Q: What does r2SCAN+D3(BJ) give for Au2N4TeSe [P1]?
A: The V/N is 24.0 Å³ per atom.

Task: estimate the SevenNet-l3i5 (machine-learned potential) result for RuNi$_{4}$Al$_{5}$ intermetallic [P4/mmm, tetragonal] (under uniaxial strain of +0.75% in the [001] direction).
Answer: V/N 12.5 Å³ per atom

Q: What does DFT-PBEsol give for Ti$_{6}$In$_{6}$P$_{2}$N [C2/m, monoclinic]?
A: The V/N is 18.5 Å³ per atom.

Q: What does MACE-MPA-0+D3(BJ) (machine-learned potential) give for yttrium pentaphosphide [P2$_{1}$/m, monoclinic] (under uniaxial strain of +1% in the [100] direction)?
A: The V/N is 19.8 Å³ per atom.

Q: What does MACE-MPA-0 (machine-learned potential) give for In7NAs6 [R3m] (-0.8% biaxial strain in the (0001) plane)?
A: The V/N is 27.3 Å³ per atom.

Q: What does DFT (LDA) give for C$_{20}$H$_{10}$Br$_{8}$O$_{4}$ [P-1, triclinic]?
A: The V/N is 13.2 Å³ per atom.

Task: estimate the PET-OMAD-S (machine-learned potential) result for Pb2Cd2SSe3 [P3m1].
Answer: V/N 31.7 Å³ per atom

Task: estimate the DFT-PBEsol result for hexagonal uranium disilicide ((10-10) biaxial strain, ε = +2%).
Answer: V/N 17.7 Å³ per atom
When unstrained USi2 (P6/mmm) is measured, the volume is 20.08 Å³/atom (diffraction).

Q: What does MACE-MPA-0 (machine-learned potential) give for SrRh$_{2}$Se$_{6}$ (strontium rhodium selenide) [P-31m, trigonal]?
A: The V/N is 24.1 Å³ per atom.

Q: What does optB88-vdW give for TaRhCu$_{4}$ intermetallic [F-43m, cubic]?
A: The V/N is 12.9 Å³ per atom.

Q: What does DFT-r2SCAN give for InGa$_{4}$AlN$_{6}$ (indium gallium aluminum nitride) [Pmm2, orthorhombic]?
A: The V/N is 11.9 Å³ per atom.

Task: estimate the GFN1-xTB (tight binding) result for WPd$_{7}$ intermetallic [I4/mmm, tetragonal] (P = 1.5 GPa).
Answer: V/N 15.6 Å³ per atom

Task: estimate the PET-OMat-S (machine-learned potential) result for La2Co2NiPt [Imm2].
Answer: V/N 20.1 Å³ per atom

Q: What does SevenNet-0 (machine-learned potential) give for La$_{2}$Ni$_{4}$CuSi$_{3}$ (lanthanum nickel copper silicide) [P-4m2, tetragonal] ((110) biaxial strain, ε = -0.5%)?
A: The V/N is 16.1 Å³ per atom.

Q: What does DFT-PBEsol give for InNbCl$_{5}$ (indium niobium chloride) [Imma, orthorhombic]?
A: The V/N is 31.7 Å³ per atom.

Task: estimate the DFT-r2SCAN result for Ta$_{3}$W$_{13}$ intermetallic [Amm2, orthorhombic] (P = 10 GPa).
Answer: V/N 15.8 Å³ per atom

Q: What does GFN1-xTB (tight binding) give for ordered Sn$_{0.5}$Si$_{6.5}$Pb [P-42m, tetragonal]?
A: The V/N is 24.6 Å³ per atom.

Task: estimate the DFT-PBEsol result for Ru3Co [Pmm2].
Answer: V/N 12.6 Å³ per atom

Task: estimate the DFT-PBEsol result for ordered Ge$_{3}$Sn$_{0.5}$Si$_{1.5}$C$_{3}$ [Pm, monoclinic] ((001) biaxial strain, ε = +2%).
Answer: V/N 14.5 Å³ per atom

Task: estimate the DFT-PBEsol result for Ba$_{4}$AgAu$_{2}$Bi intermetallic [R3m, rhombohedral] (ordering with R3m symmetry, 25% of pairs unlike).
Answer: V/N 32.7 Å³ per atom

Q: What does MACE-MPA-0 (machine-learned potential) give for boron oxide-I (relaxed from P3121)?
A: The V/N is 10.2 Å³ per atom.
When it is measured, the volume is 9.05 Å³/atom (diffraction).

Q: What does MACE-MPA-0 (machine-learned potential) give for ordered AlP$_{0.125}$As$_{0.375}$Sb$_{0.5}$ [C2, monoclinic] (under uniaxial strain of +1.5% in the [010] direction)?
A: The V/N is 25.9 Å³ per atom.

Q: What does DFT-HSE06 give for stannite-type Cu$_{2}$CdSiTe$_{4}$ ((110) biaxial strain, ε = +1.2%)?
A: The V/N is 28.6 Å³ per atom.

Q: What does DFT-r2SCAN give for potassium lead tribromide [R-3c, rhombohedral]?
A: The V/N is 38.2 Å³ per atom.

Task: estimate the MACE-MPA-0+D3(BJ) (machine-learned potential) result for zinc-blende mercury selenide [F-43m, cubic].
Answer: V/N 29.7 Å³ per atom
In experiments on it, the volume is 28.15 Å³/atom (diffraction).

Q: What does r2SCAN+D3(BJ) give for Hf$_{3}$PtS$_{2}$Se$_{6}$ [P2/m, monoclinic] (under uniaxial strain of -0.5% in the [010] direction)?
A: The V/N is 23.5 Å³ per atom.

Q: What does DFT-r2SCAN give for AgC$_{5}$N$_{6}$H$_{3}$ [P2$_{1}$/c, monoclinic] (under uniaxial strain of +1.2% in the [001] direction)?
A: The V/N is 10.8 Å³ per atom.
As measured, unstrained AgC5N6H3 (P21/c) has a volume of 10.72 Å³/atom (273 K, diffraction).

Task: estimate the DFT (LDA) result for ordered Sc$_{0.25}$In$_{0.75}$N [P-43m, cubic].
Answer: V/N 14.7 Å³ per atom

Q: What does DFT-PBEsol give for Cd3ZnHg2O6 [C2/m] (C2/m order with 33% unlike pairs)?
A: The V/N is 14.1 Å³ per atom.

Task: estimate the r2SCAN+rVV10 result for rhenium hexachloride [P-31m, trigonal] ((0001) biaxial strain, ε = -1%).
Answer: V/N 23.2 Å³ per atom

Task: estimate the r2SCAN+D3(BJ) result for SnSeHBr [R3m, rhombohedral].
Answer: V/N 19.9 Å³ per atom

Q: What does DFT-PBEsol give for 33R-silicon carbide [R3m, rhombohedral]?
A: The V/N is 10.4 Å³ per atom.
As measured, SiC (P3m1) has a volume of 10.34 Å³/atom (diffraction).